InFeO3 in P63/mmc by SCAN -> magnetization M 0.97 μB/atom
yttrium orthoferrite in P63/mmc, +4.5% biaxial strain in the (0001) plane by DFT (r2SCAN) (remark: not the ground state) -> magnetization M 1.00 μB/atom
ZrMo3Fe3Si6 in Cmm2, at 15 GPa by DFT-PBE (remark: not the ground state) -> magnetization M 0.43 μB/atom
ordered FeSn0.5Si0.5 in P-6m2 by DFT-PBEsol -> magnetization M 0.55 μB/atom
lead iron tantalate in Pmm2, -2% biaxial strain in the (010) plane by rSCAN (remark: not the ground state) -> magnetization M 0.48 μB/atom
W2CrO9 in P4/mmm by MS2 -> magnetization M 0.00 μB/atom
Li3Cu4NbO8 in C2/m, +2.4% uniaxial strain along [001] by DFT-PBEsol -> magnetization M 0.12 μB/atom
ZrWNi in Imma, spins ferromagnetic by DFT (r2SCAN) -> magnetization M 0.23 μB/atom
Fe3Co3Pt2 in Pmmm, +1.5% uniaxial strain along [100] by DFT-PBEsol -> magnetization M 1.76 μB/atom
GaVS2Se2 in P2/m, +5.4% shear strain between [010] and [100] by PBE+D3(BJ) -> magnetization M 0.06 μB/atom
Li2CoGeO4 in P2/m, +2% uniaxial strain along [010] by SCAN -> magnetization M 0.38 μB/atom
L10 FePd in P4/mmm by DFT-PBEsol -> magnetization M 1.63 μB/atom; vs lab value: Fe0.5Pd0.5 (alloy, Fm-3m): saturation moment per atom = 1.586 μB